First-principles data

formula, space group, system, experiment, method, calculated band gap [eV]
Ca₂ZrTiN₄, No. 99, -, -, HSE06, 2.2
Nb5Au2, I4/mmm, -, -, r²SCAN, 0.0
Ruddlesden-Popper Sr₂TiO₄, No. 139, -, "band gap 3.33 eV (Ruddlesden-Popper n=1 layered perovskite, tetragonal, powder, UV-Vis diffuse reflectance)", vdW-DF-cx, 2.0
In7Te, Fm-3m, +0.8% uniaxial strain along [111], -, HSE06, 0.0